DFT results

When Tl2Mg5 (space group Ibam) is calculated with r2SCAN, the mass per unit volume is 5.48 g/cc, the energy relative to the most stable decomposition products is -6 meV atom⁻¹, the cohesive energy is 1.88 eV atom⁻¹ and the density of states at the Fermi level is 0.337 per eV per atom. In experiments on it, the density is 5.43 g/cm³ (Mg5Ga2 type, powder, X-ray density). We ran r2SCAN on LiSiON (space group Pmn21) and found that its atomic volume is 9.7 A^3/atom. When MnTl2Te2 (space group Ibam) is calculated with r2SCAN+rVV10, the maximum on-site magnetic moment is 4.24 Bohr magnetons, the magnetic polarization J is 0.00 T and the lowest energy among non-FM spin configurations, referenced to FM is -136 meV per magnetic atom. We ran r2SCAN+U on VLi3O4 (space group Cmcm) and found that its mass per unit volume is 2.59 g/cc and its energy relative to the most stable decomposition products is 12 meV atom⁻¹. When Al2CoLu (space group Cmcm) is calculated with PBE, the mass per unit volume is 7.03 g/cc, the cohesive energy is 4.55 eV atom⁻¹ and the density of states at the Fermi level is 0.72 per eV per atom. We ran PBE on Ag4SiO4 (space group P42/n) and found that its magnetic moment per atom is 0.00 μB/atom. We ran r2SCAN+rVV10 on PtRb2S5 (space group P2_1/m) and found that its mass per unit volume is 4.43 g/cc and its cohesive energy is 3.66 eV atom⁻¹. We ran r2SCAN+rVV10 on Hf2CrMn2N5 (space group R3m) and found that its magnetic moment per atom is 0.00 μB/atom. We ran r2SCAN on Ti2DyNaO6 (space group Imm2) and found that its atomic volume is 11.0 A^3/atom. When ZrH3 (space group R-3c) is calculated with r2SCAN, the magnetic moment per atom is 0.00 μB/atom. When BeBaSi2O6 (space group P2_1) is calculated with r2SCAN, the mass per unit volume is 4.11 g/cc, the energy relative to the most stable decomposition products is 33 meV atom⁻¹ and the cohesive energy is 6.35 eV atom⁻¹. When Ga3Sc2Y3 (space group P6_3/mcm) is calculated with PBE, the heat of formation is -0.53 eV atom⁻¹. When TlMnF4 (space group C2/c) is calculated with PBE, the atomic volume is 16.6 A^3/atom. We ran r2SCAN on In2CaP2 (space group R-3m) and found that its atomic volume is 24.9 A^3/atom. In the lab, In2CaP2 (P63/mmc) shows a volume of 24.39 Å³/atom (90 K, diffraction). When CuSr3BaO5 (space group Cmcm) is calculated with r2SCAN, the heat of formation is -2.49 eV atom⁻¹. We ran r2SCAN on NaSiH3 (space group Pnma) and found that its theoretical smallest direct gap is 2.49 eV. We ran PBE on BaFeCu2As2 (space group Cmcm) and found that its mass per unit volume is 6.66 g/cc, its energy relative to the most stable decomposition products is 17 meV atom⁻¹, its cohesive energy is 3.74 eV atom⁻¹ and its density of states at the Fermi level is 0.43 per eV per atom. When GdCl (space group R-3m) is calculated with r2SCAN, the magnetic moment per atom is 3.97 μB/atom. When Cs3AuO (space group Pm-3m) is calculated with r2SCANh, the atomic volume is 38.7 A^3/atom. In experiments on Cs3AuO (P63/mmc), the volume is 37.49 Å³/atom (diffraction). We ran HSE06 on Si2CN4 (space group Aea2) and found that its theoretical smallest direct gap is 5.82 eV. When InAu3Cl6 (space group R-3) is calculated with HSEsol, the theoretical smallest direct gap is 3.74 eV, the mass per unit volume is 5.73 g/cc and the energy relative to the most stable decomposition products is 63 meV atom⁻¹. We ran PBE on Li2RhSi3 (space group P63/mmc) and found that its heat of formation is -0.48 eV atom⁻¹. When Rb2PtAs2 (space group Cmcm) is calculated with r2SCAN+rVV10, the magnetic moment per atom is 0.00 μB/atom. When TiFeMn2O6 (space group P1) is calculated with r2SCAN+U, the magnetic moment per atom is 0.40 μB/atom.